DFT results

Calculations on Pr4As3Se (space group Cmmm) with r²SCAN yield an incompressibility of 75 GPa.

Calculations on La3IrSn (space group Pnma) with r²SCAN yield a plasma frequency anisotropy ω_p,mid/ω_p,max along the principal axes of 0.98, a solar-weighted absorptance of a planar surface of 48 %, a light transmittance τ_v of a layer of thickness 10 nm under daylight illumination of 29 %, a −ε′/ε″ (800 nm) of 0.00, a R at 800 nm of 54 % and a reflectivity difference ΔR between polarisations at λ = 800 nm of 5 points.

With r2SCAN+rVV10, we obtain for CaAl2Se4 (space group Cccm) a lattice contribution to the thermal conductivity at 300 K, maximized over direction (Boltzmann equation, r2SCAN functional) of 3.96 W/m-K.

With Boltzmann equation in r2SCAN+U, we obtain for Fe2 Ga2 O9 Sb2 (space group Pbam, No. 55) (remark: without scattering by spins) a κ_lat anisotropy ratio (max/min) at 300 K from BTE calculations using r2SCAN with a Hubbard U correction of 1.27, a lattice thermal conductivity along the least conductive direction at 300 K (BTE, r2SCAN+U) of 3.61 W/m-K and an orientation-averaged phonon thermal conductivity at T = 300 K from r²SCAN+U Boltzmann transport calculations of 4.00 W/m-K.

Calculations on Ca2YSe3 (calcium yttrium selenide) (space group P-3m1, No. 164) with GGA-PBEsol yield a heat of formation of -1.98 eV atom⁻¹.

Calculations on In3Te2 (space group R-3m) with r2SCAN+rVV10 yield a volume of 30.1 Å³/atom.

Calculations on Y2ScN3 (yttrium scandium nitride) (space group C2/m, No. 12) (temperature: 300) with Boltzmann equation in r2SCAN yield a r2SCAN BTE lattice thermal conductivity at 300 K, averaged over x, y and z of 9.04 W/m-K, a lattice thermal conductivity along the least conductive direction at 300 K (r2SCAN) of 8.81 W/m-K, a r2SCAN anisotropy ratio (max/min) of the lattice thermal conductivity κ_L at 300 K of 1.04 and a mean phonon Γ/ω (r2SCAN, 300 K) of 2.5 %.

Calculations on Ga3AlN4 (space group Cm) with HSE yield a computed direct band gap of 3.73 eV. Measurements on Ga3AlN4 (alloy, P63mc) find a band gap of 3.95 eV (film, 106 nm, 300 K, spectroscopic ellipsometry).